Computed values

trigonal ordered Sn0.25Ge0.25Si0.5O2 [P321], P321 chemical order, 100% hetero-pairs; rigid-ion Morse (force field); maximum zone-centre vibrational frequency of the computational cell 1078 1/cm; relative energy vs. P3 ordering 0.128 meV atom⁻¹
tetragonal ordered Ba0.5Sr0.5HfO3 [P4/mmm], uniaxially strained by -1% along [001]; AM05; conduction-band effective mass 0.46 m0
orthorhombic TiTaC2 [Imma]; RPBE (remark: doubtful: it includes the strain energy of another functional's geometry); relative energy vs. R-3m ordering -4.580 meV atom⁻¹
kesterite Cu2ZnSnO4; MACE-MPA-0 (machine-learned potential); B0 104 GPa
trigonal ScBP2 [P-3m1]; LDA; near-Fermi-level density of states (DOS, window half-width ≈ 0.2 eV) 0.274 states/eV per atom
tetragonal Co2PdPtCu4 [P4mm], 10 GPa; PBEsol; near-Fermi-level density of states (DOS, window half-width ≈ 0.2 eV) 0.714 states/eV per atom; spin polarisation of the electronic states near the Fermi level -48.18 %; largest on-site spin moment 1.747 μB
hexagonal BaVS3 [P63/mmc]; PBEsol; atomic volume 21 Å³ per atom; vs expt.: volume 21.97 Å³/atom (diffraction)
rhombohedral RuRh [R-3m]; PBEsol; ⟨vF⟩ 6.087 10⁵ m/s
cubic Mg4HfN4 [P-43m]; PBEsol; orientationally averaged electronic relative permittivity εr,∞ 5.665; n∞ (orientational average) 2.380; extraordinary minus ordinary refractive index 0.000
tetragonal Re2AgGa [P4/mmm], 2 GPa; PBE; near-Fermi-level density of states (DOS, window half-width ≈ 0.2 eV) 0.861 states/eV per atom; ⟨vF⟩ 4.412 10⁵ m/s
cubic Ni4GeS8 [F-43m]; r2SCAN (remark: doubtful: it includes the strain energy of another functional's geometry); formation energy per atom -0.3 eV atom⁻¹
In3As2Sb [Cm], Cm order with 44% unlike pairs; r2SCAN; atomic volume 31 Å³ per atom
trigonal ordered CuS0.5Se0.5 [P3m1], uniaxially strained by -1% along [11-20]; LDA; near-Fermi-level density of states (DOS, window half-width ≈ 0.4 eV) 0.328 states/eV per atom
hexagonal BN, uniaxially strained by +1.6% along [1-100]; rev-vdW-DF2; strain energy 5.731 meV atom⁻¹; σ_uniaxial (tensile > 0) 13.04 GPa
orthorhombic ordered NaTa0.5Nb0.5O3 [Pmm2], 3 GPa; r2SCAN; atomic volume 12 Å³ per atom
trigonal K4PtPdC4 [P-3m1]; PET-OMat-S (machine-learned potential); B0 37 GPa
hexagonal diamond Si, uniaxially strained by +2.4% along [1-100]; PBE; lowest zone-center optical phonon frequency (negative if imaginary) 100.6 1/cm
NaCl-type AgCl; PBEsol; computed E_gap 0.7 eV; vs expt.: band gap 3.2 eV (rock-salt, 300 K, indirect)
trigonal Ni5Pd [P-3m1]; MACE-MPA-0 (machine-learned potential); lowest zone-center optical phonon frequency (negative if imaginary) 31.84 1/cm
monoclinic LuScMn4O8 [C2/m]; PBEsol (remark: not the ground state); ⟨d⟩ from the Mn site to its 5 NNs 2.003 angstrom
hexagonal HfS2 [P63mc]; optB88-vdW; GH 23.70 GPa; VRH-averaged elastic modulus E 59.50 GPa; c11 145.4 GPa; c12 28.81 GPa; c13 11.54 GPa
rhombohedral MnCoTi2O6 [R3]; PBEsol (remark: not the ground state); largest on-site spin moment 2.032 μB
rhombohedral ordered Ga0.4Al0.6P0.2Sb0.8 [R3m], -1% biaxial strain parallel to (0001); PBEsol; strain energy 2.341 meV atom⁻¹; average in-plane stress (tensile positive) -1.317 GPa
monoclinic GeSSe [Cc], uniaxially strained by -1% along [001]; PBE; atomic volume 27 Å³ per atom